First-principles data

PdMg2 (I4/mmm, No. 139)
functional: r2SCAN, from the optical spectrum
conduction-electron plasma energy: 7.21 eV

cubic ScN
functional: PBEsol, at 300 K with vibrations
V(300 K) from PBEsol including phonons: 11.26 Å³ per atom
expt.: volume 10.94 Å³/atom (diffraction)

CuPdLi2 (Immm, No. 71)
functional: r²SCAN
magnetization M: 0.00 μB/atom

Sr2Ge (Fm-3m)
functional: HSE
calculated band gap E_g: 0.76 eV

AlGaNi (F-43m, No. 216)
functional: r²SCAN
fraction of incident solar radiation absorbed by a flat surface: 26 %
negative of the ratio of the real to the imaginary part of the permittivity at 633 nm: 1.15
reflectance (633 nm): 67 %
light transmittance τ_v of a layer of thickness 10 nm under daylight illumination: 47 %

SnGeI4 (P2_1, No. 4), temperature: 300, doping: 20
functional: r²SCAN
n-type Fermi surface complexity factor N_v*K* at 10²⁰ cm⁻³ and 300 K: 16.3
ratio of the maximum n-type power factor along the best axis to the worst-axis power factor at the same carrier concentration and 300 K: 265.1
complexity factor N_v*K* at a hole doping level of 10²⁰ cm⁻³ and T = 300 K: 3.8
peak σS² along the most favourable axis relative to σS² along the least favourable axis at equal p-type doping (300 K): 18.8

Sm2ScV3O12 (I41/amd)
functional: r²SCAN
remark: without LO-TO splitting
top zone-centre optical mode: 981 1/cm

MoSc2LiSi2 (P2_1/m, No. 11)
functional: r²SCAN
V/N: 17.2 Å³ per atom

PbGe2Se2S (Cc, No. 9)
functional: r2SCAN+rVV10
calculated band gap E_g: 1.18 eV

Ga4As3SCl (Pmn2_1, No. 31), temperature: 300, bands: hse06, carriers: electrons, doping: 19
functional: AMSET (r2SCAN's bands fitted to HSE06's, with spin-orbit coupling)
electron mobility at 300 K (AMSET): 451 cm²/Vs
AMSET-calculated n-type mobility at 300 K along the axis with the second-highest mobility: 487 cm²/Vs
fraction of electron scattering due to polar phonons in the pure crystal at 300 K: 95 %
Fröhlich scattering rate for electrons in the pristine material at 300 K: 22.9 per ps
electron mobility at n = 10¹⁹ cm⁻³ and 300 K (AMSET): 350 cm²/Vs
electrical conductivity at an electron concentration of 10¹⁹ cm⁻³ and 300 K (AMSET): 561 S/cm

Pt5Ca (P6/mmm, No. 191)
functional: r²SCAN
E_f: -0.59 eV atom⁻¹

YLaB2N2 (Amm2, No. 38)
functional: r²SCAN
V/N: 13.1 Å³ per atom